Calculated properties

Formula; Symmetry; System; lab value; Method; Remark; Result
alpha-Fe₂O₃; R-3c; -; bulk modulus 228 GPa (hematite, diamond-anvil XRD), shear modulus 91 GPa (hematite, 298 K), Young's modulus 228 GPa (298 K); r²SCAN+U; -; "bulk modulus B 215 GPa; elastic shear modulus 93 GPa; modulus of elasticity 243 GPa"
AuPb₂; Pa-3; -; -; r2SCAN meta-GGA; -; magnetic moment 0.0 Bohr magnetons per atom
SrAuP; P6₃/mmc; -; -; HSE06 with spin-orbit coupling; -; "HSE06 energy separation between the Fermi level and the nearest Weyl or Dirac point 0.09 eV; momentum-space separation Δk of the Weyl nodes nearest the Fermi energy from HSE06 0.00 Å⁻¹; HSE06 minimum energy gap on a sphere centered on the Weyl/Dirac point nearest EF 0.036 eV; common logarithm of the number of conduction electrons per cubic centimetre at 300 K at the HSE06 level 18.6"
half-Heusler LiGaSn; -; -; -; r2SCAN meta-GGA; -; "mass per unit volume 5.12 g/cm^3; energy of cohesion 2.87 eV/atom; DOS(EF) 0.025 per eV per atom"
Re₃SnAs₃P₃; Fmm2; -; -; r²SCAN+rVV10; -; E_form -0.2 eV/atom
SrAu3Ge; P4mm; -; -; DFT (PBE); -; E_form -0.5 eV/atom
KHf₂N₃; I4/mmm; -; -; HSE06 hybrid DFT; -; calculated VBM–CBM gap 2.5 eV
Pb2OClF; Cmme; -; -; r2SCAN meta-GGA; -; "high-frequency dielectric constant ε∞ 4.42; minimum optical vibrational frequency 55 cm^-1; maximum phonon frequency ω_max at Γ (with NAC) 463 cm^-1"
Cr₄NbN₅; P-6m2; -; -; r2SCAN meta-GGA; -; average electron effective mass 1.11 mₑ
LiCeCu₂P₂; P-3m1; -; -; r2SCAN meta-GGA; -; E_form -0.9 eV/atom
Cs2ZnBrF3; P4mm; -; -; HSE06 hybrid DFT; -; calculated minimum direct energy gap 3.99 eV
CaPb₂F₆; P-3m1; -; -; HSE06 hybrid DFT; -; calculated VBM–CBM gap 6.0 eV
ZnAl₂As₄; P2₁; temperature: 300, bands: hse06, carriers: holes, doping: 19; -; AMSET (r²SCAN's bands fitted to HSE06's, with spin-orbit coupling); -; "p-type carrier mobility at 300 K computed with AMSET 95 cm2/V·s; hole mobility μh at 300 K along the second-highest-mobility axis (AMSET) 84 cm2/V·s; ratio of POP to total scattering rate for holes in the pristine crystal at T = 300 K 88 %; polar optical phonon scattering rate of holes in the pure crystal at 300 K 19.5 per ps; AMSET carrier mobility at a p-type doping level of 10¹⁹ cm⁻³ and T = 300 K 45 cm2/V·s; p-type conductivity at p = 10¹⁹ cm⁻³ and 300 K (AMSET) 72 S/cm"
LiCa₃NbN₄; P-1; -; -; r²SCANh; -; calculated VBM–CBM gap 3.2 eV
WTeBr₄; I4; -; -; HSE06 hybrid DFT; -; calculated minimum direct energy gap 1.87 eV
SrSnS₃; Pnma; -; -; r²SCAN+rVV10; -; cell volume per atom 23 Å^3/atom
ordered Ge₀.₅Si₀.₅; Pmma; -; -; r2SCAN meta-GGA; -; magnetic moment 0.0 Bohr magnetons per atom
PdCu₄Al₂; I4/mmm; -; -; DFT (PBEsol); -; magnetic moment 0.0 Bohr magnetons per atom
Na₃ZrN₂; P-3m1; -; -; r2SCAN meta-GGA; the magnetic order is undecided; magnetic moment 0.0 Bohr magnetons per atom
NiP₂; R-3; -; -; r2SCAN meta-GGA; -; magnetic moment 0.0 Bohr magnetons per atom
SnSbTe₂Cl; R3m; -; -; r²SCAN+rVV10; -; cell volume per atom 32 Å^3/atom
LiAuAl₂; Fm-3m; -; -; r2SCAN meta-GGA; -; cell volume per atom 15 Å^3/atom
La₂O(IO₃)(IO₄); Pca2₁; -; -; HSE06 hybrid DFT; -; calculated VBM–CBM gap 2.8 eV
Hf3Cl10; P-1; -; -; DFT (PBEsol); -; magnetic moment 0.0 Bohr magnetons per atom